First-principles data

1. 2H delafossite copper gallium oxide: MACE-MPA-0+D3(BJ) (machine-learned potential) volume 11.2 Å³ per atom; vs measured: CuGaO2 (R-3m): volume = 11.32 Å³/atom (diffraction)
2. Ti2MoN3 (Immm), at 12 GPa: PBE volume 9.4 Å³ per atom
3. MgZnSe2 (R3m): LDA volume 23.3 Å³ per atom
4. 1T-tin(IV) selenide (P-3m1): LDA volume 24.5 Å³ per atom; vs measured: volume = 25.64 Å³/atom (diffraction)
5. cubic double perovskite cesium silver indium bromide, at 4.5 GPa: PET-MAD-S 1.6 (machine-learned potential) volume 29.8 Å³ per atom
6. MgSn3O4 (Cm): SevenNet-l3i5+D3(BJ) (machine-learned potential) (remark: doubtful: it relaxed to a cell whose proportions differ from the given one's by over 8%) volume 15.5 Å³ per atom
7. ordered W0.75Mo0.25O3 (Pmmm): PBE volume 14.1 Å³ per atom
8. Hf2PtNiGe2 (P-4m2), +1% biaxial strain in the (001) plane: PBEsol volume 17.8 Å³ per atom
9. Ni7AuIn4 (P-6m2), at 8 GPa: PBEsol volume 13.6 Å³ per atom
10. In2GaSb3 (P3m1): PBE volume 34.7 Å³ per atom
11. In2SeS (P3m1), P3m1 order with 33% unlike pairs: r2SCAN+D3(BJ)-ATM volume 28.2 Å³ per atom
12. ordered Ge0.5Sn2.5C (R3m): PET-MAD-S 1.6 (machine-learned potential) volume 22.2 Å³ per atom